First-principles data

According to HSE, HfNiBi (space group F-43m) (+3% biaxial strain in the (110) plane, other dimensions held) (remark: without LO-TO splitting) has a highest zone-center phonon of 172 cm-1.

According to r²SCAN, Zr4CN3 (space group P-3m1) has a density of states within about 0.2 eV of the Fermi level of 0.259 states/eV per atom.

At the GGA-PBEsol level, tetragonal strontium chromate (SrCrO₄) (space group I4₁/amd) shows a long-wavelength refractive index (mean over directions) of 1.843 and a birefringence (extraordinary less ordinary index) of 0.126. Experiment gives SrCrO4 (P21/c) a refractive index of 2.01.

According to GGA-PBEsol, SrTeO4 (space group R-3m) has a volume of 12.7 Å³/atom. Experiment gives SrTeO4 (Pbcn) a volume of 15.40 Å³/atom (295 K, diffraction).

At the r2SCANh+SOC level, orthorhombic LiGeNO (space group Pmmn) shows a computed band gap of 3.44 eV.

At the LDA level, monoclinic MgZnCd₂Te₄ (space group Cm) (-3% isotropic strain within the (010) plane) shows a volume of 30.1 Å³/atom.

According to r2SCAN+SOC, TiIn (space group P4/mmm) (on the lattice of TiAl) has a density of states within about 0.2 eV of the Fermi level of 0.599 states/eV per atom, a mean Fermi velocity of 4.488 10⁵ m/s, a Drude plasma energy (mean over directions) of 4.760 eV, a Drude plasma energy (in the basal plane) of 5.156 eV, a Drude plasma energy (along c) of 3.846 eV and a resistivity times mean free path, ρλ (mean over directions) of 10.89 10⁻¹⁶ Ω m².

At the rev-vdW-DF2 level, stannite Cu₂HgSnTe₄ shows a volume of 30.6 Å³/atom.

At the HSE level, BaAgGe3 (space group I4mm) shows a formation energy of -0.32 eV/atom.

According to TPSS, tetragonal Hf₅Hg (space group P4/mmm) has a computed band gap of 0.00 eV.

At the PET-OMAD-S (machine-learned potential) level, tetragonal Y₂VAsO₈ (space group I4̄m2) shows a transverse speed of sound in a polycrystal of 3.431 km/s and an elastic Debye temperature of 484.6 K.

According to MACE-MPA-0 (machine-learned potential), SrNiAgZn (space group R3m) has a volume of 22.5 Å³/atom.

At the DD-r2SCANH level, trigonal SrSc₂HfO₆ (space group P3̄m1) shows a computed smallest direct gap of 5.954 eV.

At the GGA-PBEsol level, tetragonal aluminum monoxycarbide (Al₂CO) (space group I4̄2d) (+1% uniaxial strain parallel to [100]) (remark: without LO-TO splitting) shows a highest zone-center phonon of 801 cm-1.

According to r²SCAN, monoclinic Na₄LiInO₄ (space group C2) has a mean distance from Li to its 4 nearest neighbours of 2.122 Å and a mean distance from Na to its 4 nearest neighbours of 2.298 Å.

According to SevenNet-l3i5 (machine-learned potential), rhombohedral Nb₂Ti₃Mn (space group R3̄m) (remark: doubtful: it relaxed to a cell whose proportions differ from the given one's by over 8%; without LO-TO splitting) has a highest zone-center phonon of 315 cm-1.

According to HSE, orthorhombic La₂RuC (space group Immm) has a density of states within about 0.2 eV of the Fermi level of 0.618 states/eV per atom and a mean Fermi velocity of 4.721 10⁵ m/s.

At the r2SCAN+D3(BJ) level, cubic CaCu₄In (space group F4̄3m) (+1.5% strain along the [001] axis, no transverse cell relaxation) shows a computed band gap of 0.00 eV.

According to PET-OMat-S (machine-learned potential), rhombohedral Ga₃PO₇ (space group R3m) has a volume of 11.5 Å³/atom. In the lab, it shows a volume of 10.98 Å³/atom (293 K, diffraction).

According to LDA, tetragonal rubidium hydrosulfide (RbHS) (space group I4/m) has a volume of 20.1 Å³/atom.

At the r²SCAN level, orthorhombic VNb₂CN₂ (space group Amm2) shows a resistivity at 300 K of 32.5 μΩ cm.

At the LAK level, monoclinic Pb₄STe₃ (space group C2/m) shows a computed smallest direct gap of 1.244 eV.

At the rev-vdW-DF2 level, hexagonal Ge₃PbC₄ (space group P6̄m2) shows a shear modulus (Hill average) of 32.88 GPa, a Young's modulus (Hill average) of 84.51 GPa, an elastic constant C11 of 322.9 GPa, an elastic constant C12 of 146.3 GPa, an elastic constant C13 of 3.79 GPa and an elastic constant C33 of 24.26 GPa.

At the SCAN+rVV10 level, orthorhombic lanthanum scandate (-0.8% isotropic strain within the (001) plane) shows an energy relative to the unstrained cell of 1.624 meV/atom and a mean in-plane stress, positive in tension of -2.301 GPa.

At the N12 level, tetragonal GaAlN₂ (space group P4/mmm) (+3% strain along the [100] axis, no transverse cell relaxation) shows an energy relative to the unstrained cell of 12.20 meV/atom and a uniaxial stress, positive in tension of 14.92 GPa.

At the r²SCAN level, K2I3Cl (space group P-1) shows a mean electronic relative permittivity of 3.436 and a long-wavelength refractive index (mean over directions) of 1.854.

According to GGA-PBEsol, triclinic Cs₂ZrBr₃Cl₃ (space group P1) has a mean electronic relative permittivity of 3.425 and a long-wavelength refractive index (mean over directions) of 1.851.

According to PET-OMAD-S (machine-learned potential), ZrAuGe2 (space group P4/mmm) has a shear modulus (Hill average) of 31.12 GPa, a Young's modulus (Hill average) of 85.97 GPa, an elastic constant C11 of 144.2 GPa, an elastic constant C12 of 130.9 GPa, an elastic constant C13 of 90.13 GPa and an elastic constant C33 of 174.2 GPa.

At the r²SCAN level, orthorhombic V₂MoO₈ (space group Cmm2) (-1% uniaxial strain parallel to [001]) shows a lattice constant a of 3.646 Å, a lattice constant b of 19.17 Å, a lattice constant c of 4.103 Å, a density of 3.774 g/cm³, a mean distance to the nearest neighbour of 1.720 Å and a shortest distance from V to its first shell of neighbours of 1.581 Å. As measured, V2MoO8 (Cmm2) has a = 3.62, b = 19.4, c = 4.13 Å (diffraction, on the paper's own axes).

According to GGA-PBEsol, tetragonal LiYTe₂ (space group P4/mmm) has a volume of 27.6 Å³/atom.

According to vdW-DF2, monoclinic K₂CaZrS₄ (space group P2/m) has a computed band gap of 1.08 eV.

According to HSE, monoclinic In₂Al₂N₃Sb (space group Pm) (-1.5% isotropic strain within the (100) plane) (remark: doubtful) has an energy relative to the unstrained cell of 5.946 meV/atom.